Computed values

* La₂Rh₂Ga(110) surface (Cmce), 7.6 Å thick film: HSE06 density of states within about 0.2 eV of the Fermi level 0.593 states/eV per atom
* ZrScPd₁₆ (C2/m): PBEsol formation energy -0.42 eV/atom
* ErHCl (R-3m): rVV10 lattice constant a 3.806 Å, lattice constant c 27.14 Å, density 5.963 g/cm³, mean distance to the nearest neighbour 2.399 Å, mean spacing of the layers 9.045 Å [experiment: a = 3.705, c = 27.188 Å (diffraction)]
* ZrSnS₄ (Cm), sheet, 4 ML: LDA ionization potential 6.69 eV